Simulation summary

## Sr3OTe2 (P-3m1)
HSE06 results
volume per atom: 30 A^3/atom

## stannite-type copper zinc germanium sulfide
CHGNet 0.3.0 (machine-learned potential) results
volume per atom: 19 A^3/atom

## full-Heusler TaFe2Al (Fm-3m)
r2SCAN results
volume per atom: 13 A^3/atom

## ScMnFe2Co2 (Imm2)
MACE-MPA-0 (machine-learned potential) results
volume per atom: 13 A^3/atom

## vacancy-ordered double perovskite rubidium hexachloroplatinate
SOGGA11 results
volume per atom: 37 A^3/atom
experiment: volume 26.81 Å³/atom (diffraction)

## ordered Mg0.2Cd0.8Se (I-4m2)
LDA results
volume per atom: 27 A^3/atom

## Ti2N2S (P-3m1)
PET-OMAD-S (machine-learned potential) results
volume per atom: 12 A^3/atom

## ordered PbS0.2Se0.8 (C2/m)
AM05 results
volume per atom: 28 A^3/atom

## HgHfCl6 (R-3), +4.5% uniaxial strain along [0001]
PET-OMat-S (machine-learned potential) results
volume per atom: 27 A^3/atom

## HfTe (I41md)
Hartree-Fock results
volume per atom: 25 A^3/atom

## ordered Mg0.5Cd0.25Zn0.25O (P-4m2), (001) biaxial strain, ε = +3%
rMS-RPBEl results
volume per atom: 13 A^3/atom

## vanadium digermanide (Fddd)
PET-OMAD-S (machine-learned potential) results
volume per atom: 14 A^3/atom

## CsLuCdBr6 (P312)
MACE-MPA-0 (machine-learned potential) results
volume per atom: 42 A^3/atom

## calcium antimonide (P-3m1)
TM results
volume per atom: 32 A^3/atom

## AgInTe2 (I-42m)
PET-MAD-S 1.6 (machine-learned potential) results
volume per atom: 34 A^3/atom
experiment: AgInTe2 (I-42d): volume 33.02 Å³/atom (diffraction)

## L12 Ni3Sn
r2SCAN results
volume per atom: 13 A^3/atom
experiment: volume 13.03 Å³/atom (diffraction)